DFT results

| Compound | Space group | System | Theory | Result | experiment |
|---|---|---|---|---|---|
| NbW2CN2 | Amm2 | - | r²SCAN | volume 10.5 Å3/atom | - |
| Mn3Ag2 | I4/mmm | - | r²SCAN | volume 16.3 Å3/atom | - |
| ordered PbNb0.5Ta0.5O3 | No. 123 | - | r²SCAN | volume 13.4 Å3/atom | - |
| Sn3TaSe8 | No. 10 | - | r2SCAN+rVV10 | density of states within about 0.4 eV of the Fermi energy 0.193 states/eV per atom | - |
| Al3TaTi2 | No. 65 | -3.6% [100] uniaxial strain | SOGGA11 | volume 16.7 Å3/atom | - |
| CdZn7 | Fm-3m | - | GAM | density of states within about 0.2 eV of the Fermi energy 0.343 states/eV per atom | - |
| Zn3Mg4O7 | No. 166 | R-3m ordered phase, 29% dissimilar pairs | r²SCAN | total energy with respect to the R-3m configuration with 14% unlike-atom pairs -0.968 meV atom⁻¹ | - |
| ordered Hf0.5Zr0.5GeAs | No. 99 | - | r²SCAN | length of lattice vector a 3.669 Å; lattice parameter c 8.312 Å; theoretical density 8.380 g/cc; ⟨dNN⟩ 2.702 Å | - |
| InS | No. 194 | pressure: 8 GPa | rev-vdW-DF2 | volume 22.8 Å3/atom | InS (Pnnm) at ambient pressure: volume 23.29 Å³/atom (diffraction) |
| AlPt2Mg | No. 123 | +0.5% [001] uniaxial strain | GGA-PBEsol | density of states within about 0.2 eV of the Fermi energy 0.271 states/eV per atom; ⟨vF⟩ 7.739 10⁵ m/s; energy relative to the unstrained structure 0.102 meV atom⁻¹; uniaxial stress (+ tensile, − compressive) 0.631 GPa | - |
| H2Ca2O3 | No. 164 | - | r2SCAN+rVV10 | volume 11.7 Å3/atom | - |
| ordered In0.25Ga0.75N | No. 160 | - | GGA-PBEsol | shear modulus (VRH average) 85.10 GPa; modulus of elasticity (Hill average) 218.6 GPa; c11 301.9 GPa; c12 105.3 GPa; c13 87.09 GPa | - |